Computed values

When ZrCo6Si4Ge2 in P3m1 is calculated with PET-OMat-S (machine-learned potential), the volume is 12.4 Å³ per atom.

When Se at the N position (Se_N) (site 1 of 4) in alpha-silicon nitride in P31c (substitution level 1/16) is calculated with DFT-PBE, the substitution energy is 6.51 eV.

When the (11-20) surface of PtCoOSe in R3m (9.4 Å film) is calculated with PBE+U, the density of states within about 0.2 eV of the Fermi level is 0.516 states/eV per atom.

We ran HSE06@PBE on C substituting for N (next to 1 Ge and 2 Si) in Ge3Si3N8 in P-6 (12.5% C) and found that its computed widest gap near the Fermi level is 1.761 eV, its computed gap between filled and empty levels is 1.481 eV, its net spin moment of the cell is 1 μB and its largest spin moment on one atom is 0.231 μB.

When Zn at the In position (Zn_In) (site 3 of 4) in In5Sc3N8 in Cmm2 (20% Zn doping) is calculated with DFT (LDA) (remark: doubtful), the net spin moment of the cell is 0.092 μB and the largest spin moment on one atom is 0.022 μB.

We ran PET-MAD-S 1.6 (machine-learned potential) on a (110)-oriented surface of Pd2GeSi in P4/mmm (film thickness 4.3 Å) and found that its surface energy is 0.78 J/m².

When the neutral Mo vacancy (V_Mo) (next to 6 Te) in MoSeTe in P-6m2 (vs. pure elements, 24 atoms/cell) is calculated with RPBE (remark: doubtful: it includes the strain energy of another functional's geometry), the formation energy is 2.71 eV.

When a (0001)-oriented surface of hexagonal zinc metatitanate (film thickness 9.2 Å) is calculated with DFT-PBEsol, the electron affinity is 3.36 eV.

When rock-salt CaSe in Fm-3m is calculated with PET-OMat-S (machine-learned potential), the volume is 26.6 Å³ per atom.

When a (110)-oriented surface of lutetium pyrosilicate in C2/m (film thickness 5.3 Å) is calculated with AM05, the ionization energy is 6.24 eV.

When Li2Ag2SO in Immm is calculated with DFT-r2SCAN, the longitudinal speed of sound in a polycrystal is 3.733 km/s, the transverse speed of sound in a polycrystal is 1.367 km/s and the elastic Debye temperature is 179.3 K.

When a (010)-oriented surface of NbMnB2 in Amm2 (film thickness 9.6 Å) is calculated with DFT-PBE, the work function is 4.28 eV.

When a (010)-oriented surface of Pt2SSe2Te in Cm (film thickness 3.8 Å) is calculated with DFT-PBE, the surface energy is 0.42 J/m².

We ran BLYP+D3(BJ) on CuTe2Br in P21/c and found that its computed band gap is 0.83 eV. Measurements on CuTe2Br (P21/c) find an optical gap of 1.2 eV (single crystal, 298 K, spectral reflectance).

We ran DFT-r2SCAN on CaMg2Bi2 in P-3m1 (remark: doubtful: it includes the strain energy of another functional's geometry) and found that its formation energy is -0.70 eV per atom.

We ran DFT-PBEsol on Ti at the Ca position (Ti_Ca) in CaNiH3 in R-3m (substitution level 1/7) and found that its lattice constant a is 4.871 Å, its lattice constant c is 5.967 Å, its mean distance from the doped site to its 12 nearest neighbours is 2.305 Å and its change in volume per atom is -3.015 %.

When an atomically thin sheet of Sb4Se3S3 in P2/m (thickness of 2 layers) is calculated with r2SCAN+rVV10, the computed smallest direct gap is 0.753 eV. Experimentally, Sb4Se3S3 (alloy, Pnma) has a band gap of 1.33 eV (nanostructure, optical absorption).

When a (001)-oriented surface of TiGeSi in C2/c (film thickness 10.8 Å) is calculated with DFT-r2SCAN, the surface energy is 1.79 J/m².

We ran optB88-vdW on a (11-20)-oriented surface of TlBiSeTe in R3m (film thickness 6.6 Å) (remark: doubtful: it includes the strain energy of another functional's geometry) and found that its surface energy is 0.55 J/m².

We ran DFT-PBEsol on a (110)-oriented surface of alpha-copper indium diselenide (film thickness 8.3 Å) and found that its electron affinity is 4.48 eV. As measured, CuInSe2 (chalcopyrite, I-42d) has an electron affinity of 4.7 eV.

When a (100)-oriented surface of MgZnO2 in Cmmm (film thickness 3.9 Å) is calculated with DFT-r2SCAN, the work function is 5.66 eV.

When a neutral Al-on-In antisite defect (Al_In) in CuAu-I InAlAs2 (32 atoms per supercell) is calculated with HSE06@PBE, the computed widest gap near the Fermi level is 1.442 eV and the computed gap between filled and empty levels is 1.442 eV.

We ran DFT-PBEsol on Cl at the Br position (Cl_Br) in rocksalt lithium bromide (substitution level 1/16) and found that its lattice constant a is 5.392 Å, its mean distance from the doped site to its 6 nearest neighbours is 2.617 Å and its change in volume per atom is -1.040 %.

When the neutral Ba vacancy (V_Ba) (site 1 of 2) in Ba3HfPb2O9 in P4/mmm (vs. pure elements, 30 atoms/cell) is calculated with SevenNet-0 (machine-learned potential), the formation energy is 8.18 eV.